DFT results

compound; symmetry; system; observed; functional; remark; theoretical energy band gap [eV]
monoclinic GeSiN2O; Cm; +2.4% uniaxial strain along [001]; -; PBEsol; -; 3.39
rhombohedral Bi2Te2S; R-3m; +0.8% biaxial strain in the (0001) plane; unstrained Bi2Te2S (R-3m): band gap 0.22 eV (polycrystal, from the Seebeck coefficient against temperature); PBE+D3(BJ); -; 0.00
GaSb; -; freestanding sheet; -; r²SCAN+D4; -; 0.00
Ga2AlN3; P-3m1; at 8 GPa; Ga2AlN3 (alloy, P63mc): band gap 4.09 eV (film, photoluminescence peak); HSE06@PBE; -; 2.89
monoclinic Mg2SiGeO6; Cm; -; -; PBEsol+D3(BJ); -; 3.14
Li3Os3PdO8; R-3m; -; -; r2SCAN; -; 0.00
TiO2; P3121; -; TiO2 (anatase, I41/amd): band gap 3.2 eV (bulk value); PBE+U; -; 3.56
cinnabar-type HgTe; -; +2.25% biaxial strain in the (0001) plane, other dimensions held; unstrained HgTe (F-43m): band gap 0 eV (a semimetal, at an unstated temperature); GW (G₀W₀@PBE); -; 0.73
wurtzite InP; P63mc; +2% uniaxial strain along [0001]; InP (P63mc): band gap 1.42 eV (nanostructure, 300 K, photoluminescence); PBE+D3(BJ); -; 0.49
orthorhombic Pb3HfSn2S9; Cmmm; -; -; revTPSS; -; 0.00
wurtzite LiBr; P63mc; -; LiBr (rock salt, Fm-3m): band gap 7.6 eV (mostly low-temperature values); PBE0@PBE; -; 6.88
orthorhombic SnGe2SiO8; Immm; +4.5% uniaxial strain along [001]; -; PBE+D3; -; 1.66
InGaAl2S5O; P1; +1.5% biaxial strain in the (001) plane; -; HSE06; -; 2.25
trigonal InGa3Se2S2; P3m1; +1.5% uniaxial strain along [1-100]; -; LDA; -; 0.74
trigonal In2AlP3; P3m1; -; -; HSE06; -; 1.90
rhombohedral MgZnO2; R-3m; -; Mg0.5Zn0.5O (alloy): band gap 4.5 eV (film, metastable solid solution); AM05; -; 2.52
trigonal Y3Ga2Al3N8; P3m1; -; -; PBE; -; 1.50
AgThCuS3; Cmcm; on the lattice of KThCuS3; -; HSE06; -; 2.76
GaBP2; P3m1; -; -; HSE06; -; 1.08
hexagonal Ga3PAs2; P63mc; -; -; HSE06@PBE; -; 1.50
cubic Mo2Co; Fm-3m; at 3 GPa; -; PBEsol; -; 0.00
tetragonal CuInO2; P4mm; -; -; PBE+D3(BJ); -; 0.00
rhombohedral Li8ZrO6; R-3; at 9 GPa; -; PBE0@PBE; -; 7.88
hexagonal InGaTe2; P-6m2; +0.8% biaxial strain in the (0001) plane; -; PBEsol+D3; doubtful: the gap is so narrow that the bands may be crossed or inverted; 0.06
rhombohedral Zn2SnGeO6; R3; -; -; GW (G₀W₀@PBE); -; 3.06
orthorhombic PbPdS2; Imma; at 4 GPa; -; r2SCAN; -; 0.30
c-BP; -; -; band gap 2.0 eV (298 K); LDA; -; 1.21
HfBrCl; P4/nmm; -; -; TPSS; -; 0.00
SnPt2S6; P-3m1; +2% biaxial strain in the (0001) plane, other dimensions held; -; HSE06; -; 0.84
tetragonal HfZrSi2O8; I-4; -; -; HSE06; -; 6.05
trigonal Ge5Si3; P3m1; -; -; PBE0; -; 1.52
orthorhombic ScPb2NbO6; Amm2; -1.5% biaxial strain in the (001) plane, other dimensions held; unstrained ScPb2NbO6 (alloy, Pm-3m): band gap 3.2 eV (optical absorption edge); WC; -; 2.62